Simulation summary

N2 Ti3 Zn1 [#164] by PBEsol → resistivity at 300 K 37.0 μΩ cm
LaLuPd2Si6 [P4mm] by r2SCAN → density 6.56 g/cm³, energy above competing phases 87 meV/atom, cohesive energy 5.06 eV/atom, states at Fermi level 0.28 per eV per atom
Sb1 Sc1 Te1 [#129] by r2SCAN+rVV10 → energy of formation -1.00 eV per atom
Cd1 Ir2 O6 Pd1 [#65] by r2SCAN → volume 11.6 Å³ per atom
Tc2 Zr1 [#227] by PBEsol → logarithmic mean energy of the phonons that couple 13.5 meV, London penetration depth without defects 61 nm, coherence length without defects 8 nm, spread of the superconducting gap over the Fermi surface 30 %, product of λ and the phonons' mean square energy 412 meV², thermodynamic critical field at 0 K 437 mT
Cd3 La1 Se5 Tl1 [#156] by r2SCAN+rVV10 → hole mass in the heaviest direction 1.27 mₑ, holes' distance to the next band at their edge 0.47 eV, electrons' least distance to the next band, among the states near their edge 0.62 eV, holes' least distance to the next band, among the states near their edge 0.31 eV
Ca1 Lu1 Pd2 [#123] by r2SCAN → share of sunlight that a flat surface absorbs 33 %, plasmonic quality −ε1/ε2 at 633 nm 1.45, reflectance at 633 nm 73 %, transmittance of daylight through a film 10 nm thick 52 %, contrast of the reflectance between polarisations at 633 nm 5 points, mean ε2 of the transitions between bands from 800 to 2500 nm 23.6
Ge2 Os2 Sr1 [#139] by r2SCAN → energy of formation -0.26 eV per atom
Pb1 Pd1 Rh1 Sb1 [#156] by isotropic Eliashberg theory in PBEsol → superconducting temperature by isotropic Eliashberg theory 0.8 K
Cu2 Ge1 S3 [#44] by HSE06 → volume 18.6 Å³ per atom
LiIO2F2 [P21] by HSE06 → calculated least direct gap 6.05 eV
Cs2 Hg1 S2 [#12] by r2SCAN+rVV10 → calculated band gap 2.44 eV
GaS [Pnnm] by HSE06 → volume 23.2 Å³ per atom [experiment: GaS (P63/mmc): volume 21.57 Å³/atom (diffraction)]
Li1 O7 P2 Sc1 [#4] by r2SCAN → volume 12.5 Å³ per atom [experiment: volume 12.46 Å³/atom (diffraction)]
In1 Na1 S4 Zn2 [#166], temperature: 300 by Boltzmann equation in r2SCAN → mean lattice thermal conductivity at 300 K by the Boltzmann equation in r2SCAN 4.82 W/(m K), mean width of the phonons, as a share of their frequency, at 300 K by the Boltzmann equation in r2SCAN 2.2 %, share of the lattice thermal conductivity that is tunnelling between modes at 300 K by the Boltzmann equation in r2SCAN 4 %
TcSi [P-6m2] by PBEsol → volume 13.8 Å³ per atom
BaUO2Br6 [P1] by PBEsol → density 4.54 g/cm³
sphalerite ZnTe by DD-r2SCANH with spin-orbit coupling → excess of the least direct gap over the band gap by DD-r2SCANH 0.00 eV
Pb2LuSbO6 [C2/c] by r2SCAN → energy of formation -2.06 eV per atom
Hg1 Li2 [#191] by r2SCAN, for the best-conducting or the mean polarisation → energy of the lowest plasmon for the best-conducting or the mean polarisation 10.07 eV
La2 O2 Te2 Zn1 [#115] by GW (G0W0@r2SCAN) → calculated band gap 2.94 eV
Li3AgBr4 [Pm-3m] by r2SCAN+rVV10 → mean electron mass 0.28 electron masses
ZrP [Fm-3m] by r2SCAN → width of the hyperbolic range of photon energy 0.00 eV, chroma C* 6, lightness L* 66, redness a* 2, yellowness b* -6, least plasma energy over polarisations 6.69 eV
Ag1 Al1 S2 [#115] by r2SCAN+rVV10 → density-of-states mass of the electrons 0.25 mₑ, electron mass in the lightest direction 0.24 mₑ, electron mass in the heaviest direction 0.30 mₑ, electrons' distance to the next band at their edge 1.26 eV, density-of-states mass of the holes 3.25 mₑ, hole mass in the lightest direction 1.22 mₑ
Ba2 Br3 Cd1 I3 [#157] by r2SCAN+rVV10 → energy of formation -1.74 eV per atom
Ca1 O6 Ta1 V1 [#1] by r2SCAN+rVV10 → net moment 0.00 μB per atom
skutterudite IrSb3 by r2SCAN → volume 25.4 Å³ per atom [experiment: volume 24.76 Å³/atom (diffraction)]
Se2 Sn1 [#26], temperature: 300, bands: hse06, carriers: electrons, doping: 19 by strained cells' stresses (r2SCAN+rVV10) → longitudinal modulus, as AMSET was given it 32 GPa
Co1 K1 O2 [#194] by r2SCAN+U → volume 11.0 Å³ per atom [experiment: Co1 K1 O2 (P4/nmm): volume 14.36 Å³/atom (diffraction)]
Au1 Li1 Se1 [#63] by HSE06 → electronic permittivity 5.54, lowest optical vibration at Γ 22 cm⁻¹, highest vibration at Γ, with the longitudinal shift 412 cm⁻¹
Cu2 Li1 S2 [#122] by r2SCAN → density 4.28 g/cm³, energy above competing phases 28 meV/atom, cohesive energy 3.67 eV/atom, states at Fermi level 0.50 per eV per atom
Au1 I1 Te1 [#14] by r2SCAN+rVV10 → energy of formation -0.08 eV per atom